At the DFT (r2SCAN) level, HgPt4CsAs (space group Cmmm) shows a bulk modulus B0 of 47 GPa.

At the r2SCAN+rVV10 level, PHF4 (tetrafluorophosphorane) (space group Pnma) shows a bulk modulus B0 of 14 GPa.

At the DFT (r2SCAN) level, CsAlTiO4 (space group F-43m) shows a bulk modulus B0 of 97 GPa.

According to DFT (r2SCAN), stannite ZnAg2SiSe4 has a bulk modulus B0 of 58 GPa.

According to DFT (r2SCAN), Nb2Mg3N5 (space group C2/m) has a bulk modulus B0 of 216 GPa.

According to DFT (r2SCAN), Sn2SbAs (space group R-3m) has a bulk modulus B0 of 64 GPa.

According to r2SCAN+U, Cu2NiGeO4 (space group P2/m) has a bulk modulus B0 of 167 GPa.

According to DFT (r2SCAN), Al6GaK (space group R-3m) has a bulk modulus B0 of 46 GPa.

At the r2SCAN+U level, BiFeO3 (space group Cc) shows a bulk modulus B0 of 78 GPa. Experimentally, BiFeO3 (R3c) has a bulk modulus of 100 GPa (powder, synchrotron XRD in a diamond anvil cell at room temperature).

At the DFT (r2SCAN) level, AlTi3Si3O12N (space group R3) shows a bulk modulus B0 of 150 GPa.

At the DFT (r2SCAN) level, Ti3SbB3O13 (space group R3) shows a bulk modulus B0 of 149 GPa.

At the DFT (r2SCAN) level, Sc12C5S7 (space group C2/m) shows a bulk modulus B0 of 127 GPa.

At the DFT (r2SCAN) level, WMgHoLiN4 (space group P21/c) shows a bulk modulus B0 of 88 GPa.

According to r2SCAN+rVV10, Ga2CaSi2As4 (space group R-3m) has a bulk modulus B0 of 47 GPa.

According to r2SCAN+rVV10, RhNi3NaCs2Te6 (space group R-3m) has a bulk modulus B0 of 35 GPa.

At the r2SCAN+rVV10 level, TlSb3S5 (space group P21/c) shows a bulk modulus B0 of 24 GPa.

According to DFT (r2SCAN), TiO2 (titanium dioxide) (space group C2/m) has a bulk modulus B0 of 82 GPa. Experimentally, TiO2 (rutile, P42/mnm) has a bulk modulus of 213.6 GPa (single crystal, 298 K, isothermal, ultrasonic).

At the DFT (r2SCAN) level, Mn2CoN3 (space group P-3m1) shows a bulk modulus B0 of 251 GPa.

At the DFT-PBEsol level, YLa2 (space group Cmcm) shows a bulk modulus B0 of 32 GPa.

According to r2SCAN+rVV10, AlNb9Ti3Sb3 (space group R3) has a bulk modulus B0 of 162 GPa.

According to DFT (r2SCAN), PtBa3S2 (space group I4/mmm) has a bulk modulus B0 of 43 GPa.

According to DFT (r2SCAN), Bi2Cu3La3Sb2 (space group I213) has a bulk modulus B0 of 70 GPa.

At the DFT (r2SCAN) level, Ba3Sc2S6 (space group R-3c) shows a bulk modulus B0 of 55 GPa.

At the DFT (r2SCAN) level, GaCdTlRb2Se4 (space group P212121) shows a bulk modulus B0 of 17 GPa.

At the DFT (r2SCAN) level, ScYN2 (space group R-3m) shows a bulk modulus B0 of 187 GPa.

According to DFT (r2SCAN), KFeS2 (space group C2/c) has a bulk modulus B0 of 21 GPa.

At the DFT (r2SCAN) level, ZnCuS2 (space group R3m) shows a bulk modulus B0 of 80 GPa.

At the DFT (r2SCAN) level, Mo4TcSiB2 (space group Amm2) shows a bulk modulus B0 of 290 GPa.

According to r2SCAN+rVV10, AlBaGe (space group P-6m2) has a bulk modulus B0 of 50 GPa.

According to DFT (r2SCAN), GaPr4La2Li2 (space group I4/mmm) has a bulk modulus B0 of 28 GPa.

At the DFT-PBEsol level, ScY2CS2 (space group P63/mmc) shows a bulk modulus B0 of 109 GPa.

According to r2SCAN+U, CrMoF6 (space group R-3) has a bulk modulus B0 of 32 GPa.